* Ho3Cu7Si4 (C2/m): r2SCAN ΔEf -0.52 eV per atom
* RbZr2Sb3O12 (#167): r2SCAN ΔEf -2.15 eV per atom
* Y2Tc3Al (R-3m): r2SCAN ΔEf -0.35 eV per atom
* Eu3CdO (Pm-3m): r2SCAN ΔEf -1.38 eV per atom
* MgCuAs (Pnma): r2SCAN ΔEf -0.43 eV per atom
* LiSc3Ru2 (#164): r2SCAN ΔEf -0.42 eV per atom
* Zr2TaGe2 (#127): r2SCAN+rVV10 ΔEf -0.81 eV per atom
* Hg8Cd7MoTe8S8 (#1): r2SCAN+rVV10 ΔEf -0.30 eV per atom
* Ag6SiO4(SeO4) (#141): r2SCAN ΔEf -0.87 eV per atom
* BaHg3Bi2 (#191): r2SCAN+rVV10 ΔEf -0.21 eV per atom
* Zr3Al2 (#136): r2SCAN ΔEf -0.44 eV per atom [lab value: formation enthalpy -245 kJ/mol, or -0.5079 eV/atom (tetragonal Al2Zr3 type (tP20), 298 K, solution calorimetry in liquid Al)]
* 1T-molybdenum disulphide (#164): r2SCAN+rVV10 ΔEf -0.71 eV per atom [lab value: MoS2 (P63/mmc): formation enthalpy -276 kJ/mol]